DFT results

Compound  Space group  System  Theory  Remark  Theoretical band gap [eV]  expt.
B2 AuCs  -  -  r2SCAN0  -  2.06  optical gap = 2.6 eV (optical absorption)
monoclinic O2Zr  #14  -  HSEsol  -  5.23  band gap = 5.5 eV
cubic CdEr2S4  #227  -  B3LYP  4f levels left out  2.47  band gap = 1.8 eV (spinel)
orthorhombic Ge3NaP3  #26  -  PBE0  -  2.50  band gap = 2.06 eV (powder, diffuse reflectance)
wolframite NiO4W  -  -  r2SCAN0  -  5.42  band gap = 3.0 eV (monoclinic wolframite, powder, 300 K, optical absorption)
quartz-type AsGaO4  -  -  HSE06+D3  -  5.52  -
orthorhombic N6Sr  #70  -  HSE06+D3  -  5.01  -
orthorhombic Nd2Te3  #62  on the r2SCAN+rVV10 structure  r2SCAN+U, with Nd³⁺ and U = 5 eV  -  0.07  Nd2Te3 (phase not stated): band gap = 0.8 eV
triclinic KSbSe2  #2  on the r2SCAN+rVV10 structure  r2SCANh  -  2.17  -
α-Bi2O3  -  on the r2SCAN structure  B3LYP  -  3.81  band gap = 2.8 eV (α, monoclinic)
gamma-CuBr  F-43m  -  PBE0  -  2.84  band gap = 3.08 eV (direct)
triclinic InP2Se6Tl  #2  on the r2SCAN+rVV10 structure  G0W0 from r2SCAN  -  2.48  -
antifluorite Li2Te  #225  -  HSE06 hybrid DFT  -  3.16  -
rhombohedral CrF3  #167  -  MS2  -  3.22  -
rock-salt AgBr  -  on the r2SCAN structure  CAM-B3LYP  -  4.77  band gap = 2.6 eV
antifluorite ORb2  #225  -  LAK  -  1.64  -